Simulation summary

Ni4Al (Imma) | DFT-r2SCAN | V/N 11.0 Å3/atom
CaSc2O4 (Cmcm) | SevenNet-0 (machine-learned potential) | V/N 12.1 Å3/atom; vs measured: CaSc2O4 (Pnma): volume = 12.20 Å³/atom (diffraction)
rhombohedral yttrium scandium aluminum nitride (Y<sub>6</sub>ScAlN<sub>8</sub>) (R-3m, rhombohedral), neutral antisite scandium on the yttrium sublattice (site 3 of 3), 48-atom supercell | DFT-HSE06 | calculated maximum bandgap in the neighbourhood of the Fermi energy 1.181 eV | calculated energy gap between occupied and unoccupied states 1.181 eV
tetragonal Na<sub>2</sub>AgPO<sub>4</sub> (I-42m, tetragonal), neutral missing phosphorus atom, 32 atoms per supercell, pure elements as reference | PET-OMat-S (machine-learned potential) | defect formation enthalpy ΔH<sub>f</sub> 11.92 eV
monoclinic Zr<sub>2</sub>Sn<sub>2</sub>S<sub>7</sub>Se (Pm, monoclinic), freestanding sheet, number of layers: 1 | DFT (LDA) | CBM depth below vacuum 6.40 eV
tetragonal intermetallic TaV<sub>2</sub>W<sub>3</sub> (P4/mmm, tetragonal), niobium replacing tungsten (next to 8 V and 6 W), 1 out of 12 | r2SCAN+D3(BJ)-ATM | substitution energy 0.28 eV
(010)-oriented monoclinic La<sub>6</sub>NSe<sub>3</sub>S<sub>2</sub> surface (C2/m, monoclinic), 12.3 Å thick layer | DFT-PBEsol | calculated energy band gap 0.00 eV
Fe6BGe2 (P-62m) | TM | DOS near E<sub>F</sub> (about ±0.4 eV) 0.554 states/eV per atom | spin polarization around the Fermi energy -44.01 % | highest spin magnetic moment among all atomic sites 2.295 μB
cubic intermetallic HfPtNi<sub>4</sub> (F-43m, cubic), palladium replacing nickel, 1 out of 16 | DFT-r2SCAN | DOS near E<sub>F</sub> (about ±0.4 eV) 1.011 states/eV per atom
V3W3Ge2 (R32), (10-10) surface, 5.9 Å film | vdW-DF3-opt2 | vacuum work function 4.51 eV
cubic rhodium gallium antimonide (RhGaSb) (F-43m, cubic), (110)-oriented surface, 10.8 Å thick layer | DFT-r2SCAN | calculated energy band gap 0.00 eV
Sb<sub>4</sub>Se<sub>3</sub>Te<sub>3</sub>, neutral missing antimony atom (site 1 of 4) in a sheet, 20-atom supercell | DFT-r2SCAN (remark: doubtful) | vacuum work function 4.55 eV
tetragonal intermetallic TiCu<sub>4</sub>ZnAl<sub>2</sub> (P4/mmm, tetragonal) | vdW-DF-cx | DOS near E<sub>F</sub> (about ±0.4 eV) 0.394 states/eV per atom
cubic intermetallic CrFe<sub>4</sub>Rh (F-43m, cubic), neutral missing rhodium atom, 24 atoms per supercell, pure elements as reference | DFT-r2SCAN | defect formation enthalpy ΔH<sub>f</sub> 4.41 eV
(10-10)-oriented trigonal intermetallic Ti<sub>3</sub>TaNb<sub>2</sub>Ru<sub>6</sub> surface (P-3m1, trigonal), 11.4 Å thick layer | DFT-HSE06 (remark: doubtful: it includes the strain energy of another functional's geometry) | surface energy per unit area 2.56 J/m^2
Al2BP2As (I-4m2), (100) surface, 7.3 Å film | PBEsol+D3 (remark: doubtful: it includes the strain energy of another functional's geometry) | surface energy per unit area 1.01 J/m^2